First-principles data

With PBE0@PBE, we obtain for the (110) surface of Li3Cl2I (space group I4/mmm) (5.5 Å film) a computed smallest direct gap of 6.833 eV.
Calculations on C2SiTi (11-20) (space group P3m1) (8.1 Å thin film) with HSE03 yield a computed smallest direct gap of 1.607 eV.
With LDA, we obtain for the (11-20) surface of Cd2SSe (space group R3m) (8.6 Å film) a computed smallest direct gap of 1.319 eV.
Calculations on a sheet of WSSe (space group P-3m1) (4 layers) with r²SCAN+rVV10 yield a computed smallest direct gap of 1.319 eV. In experiments on WSSe (alloy, P63/mmc), the optical gap is 1.77 eV (1 layer, micro-photoluminescence peak).